Computed values

As measured, BAs (F-43m) has a volume of 13.63 Å³/atom (diffraction). We ran PET-MAD-S 1.6 (machine-learned potential) on cubic BAs in F-43m and found that its volume per atom is 13.7 A^3/atom.
We ran PET-OMAD-S (machine-learned potential) on HfPd2In in Fm-3m, No. 225 and found that its enthalpy of formation is -0.72 eV per atom.